First-principles data

| Formula | Symmetry | experiment | Functional | Volume [Å³/atom] |
|---|---|---|---|---|
| triclinic strontium tellurite (SrTeO3) | P1 | SrTeO3 (C2): volume = 17.89 Å³/atom (295 K, diffraction) | BEEF-vdW | 18.6 |
| tetragonal Mg2Rh5SiB2 | P4/mbm | - | DFT-r2SCAN | 12.4 |
| monoclinic LiAsTe2 | Cc | - | DFT-r2SCAN | 27.9 |
| Cs2Se3S2 | Cmc21 | - | r2SCAN+rVV10 | 31.7 |
| orthorhombic K2Na(BF4)3 | P2_12_12_1 | - | r2SCAN+rVV10 | 14.9 |
| Pb2DyNbO6 | R3 | - | DFT-r2SCAN | 14.7 |
| rhombohedral NaAsP2Se6 | R3 | - | DFT-r2SCAN | 26.6 |
| orthorhombic LaIn2I5 | Amm2 | - | r2SCAN+rVV10 | 39.5 |
| trigonal Bi2Sn2Te5 | P-3m1 | - | DFT-r2SCAN | 34.7 |
| orthorhombic CsPt2AuTe4 | Cmmm | - | DFT-PBE | 40.9 |
| tetragonal CuInGa3 | I4mm | - | DFT-r2SCAN | 17.9 |
| trigonal TlGe3TeI5 | P3m1 | - | DFT-r2SCAN | 36.7 |
| cubic PtCu2Bi | F-43m | - | DFT-PBEsol | 16.3 |
| orthorhombic Mg6CoGe2H6 | Immm | - | DFT-r2SCAN | 12.8 |
| monoclinic rhodium diarsenide (RhAs2) | P2_1/c | - | r2SCAN+rVV10 | 17.3 |
| cubic La3NpO8 | Pm-3m | - | DFT-r2SCAN | 14.2 |
| Sr3PbSe4 | Pm-3m | - | r2SCAN+rVV10 | 30.0 |
| orthorhombic NdV2O6(IO3) | Pbcm | volume = 14.00 Å³/atom (100 K, diffraction) | DFT-r2SCAN | 14.1 |
| monoclinic Na4SnO3 | Cc | - | DFT-r2SCAN | 16.5 |
| tetragonal LuAgS2 | I4_1md | - | DFT-HSE06 | 21.3 |
| trigonal LiCd2BrCl4 | P3m1 | - | r2SCAN+D4 | 24.8 |
| monoclinic LiSrWN3 | Cc | - | DFT-r2SCAN | 15.2 |
| rhombohedral PbHf(BO3)2 | R-3 | - | DFT-r2SCAN | 12.3 |
| YMgAu2 | Fm-3m | - | DFT-r2SCAN | 20.5 |